Simulation summary

formula; space group; case; lab value; functional; result
Y₃O₃N; R3̄m, no. 166; -; -; HSE; average volume per atom 15.6 Å^3/atom
TiNb; Cmmm; -; -; r²SCAN; average volume per atom 17.8 Å^3/atom
NaCl-type barium telluride; -; -; density = 5.13 g/cm³ (298 K), cohesive energy = 707 kJ/mol, or 3.66 eV per atom (heats of formation); r²SCAN+rVV10; "density ρ 5.10 g/cc; cohesive energy per atom 4.48 eV per atom"
WB₆O₁₂(101) surface; Pnnm, no. 58; -; -; r²SCAN; γ_surf 0.62 J/m^2
BYNO (Ba₂YNbO₆); Fm3̄m, no. 225; -; band gap = 3.8 eV (powder, diffuse reflectance); r²SCANh; calculated VBM–CBM gap 4.38 eV
Cu₅Al₉TiS₂₀; C2/m, no. 12; -; -; r²SCAN; K0 95 GPa
β-gallium; -; -; volume = 18.54 Å³/atom (248 K, diffraction); r²SCAN; average volume per atom 18.1 Å^3/atom
RbInS₂; C2/c, no. 15; -; -; r²SCAN+rVV10; K0 29 GPa
ZnBe₃Te₄; I4̄2m, no. 121; -; -; HSE; calculated minimum direct band gap 2.73 eV
TiFeSb(100) surface; F4̄3m, no. 216; -; -; r²SCAN; γ_surf 1.60 J/m^2
CaP₄; P2₁/c, no. 14; wavelength: 630, thickness: 600, diameter: 10, bias: 0.5, gap: HSE06, bands: semilocal; -; a photodiode's simulation (drift-diffusion, with HSE06's gap and AMSET on r²SCAN's bands); "photodiode f_3dB 6.15 GHz; quantum efficiency at a wavelength of 630 nm 61 %; product of 3 dB bandwidth and QE 3.77 GHz; saturation current density J_sat 1306.7 A/cm²"
AgCu₂TaTe₄; P4̄2m, no. 111; temperature: 300, mass of: Ag, mass: 197.0; -; Boltzmann equation in r²SCAN, with Ag's mass set to 197; "directionally averaged κL at 300 K from the r2SCAN phonon BTE with one element's mass altered 2.81 W/m-K; lattice thermal conductivity along the most conductive direction at 300 K (BTE, r2SCAN, atomic mass of one element changed) 3.08 W/m-K; r2SCAN BTE phonon thermal conductivity κph in the direction of poorest heat conduction at 300 K, with one element assigned a different mass 2.26 W/m-K; κL,max/κL,min at 300 K (r²SCAN, BTE, mass of one element modified) 1.36; orientationally averaged lattice thermal conductivity κl at 300 K with monoisotopic elements and mass substitution on one species (Peierls–Boltzmann equation, r2SCAN) 2.83 W/m-K; average frequency-normalised phonon broadening at 300 K from Boltzmann transport in r2SCAN with a modified mass for one element 1.64 %"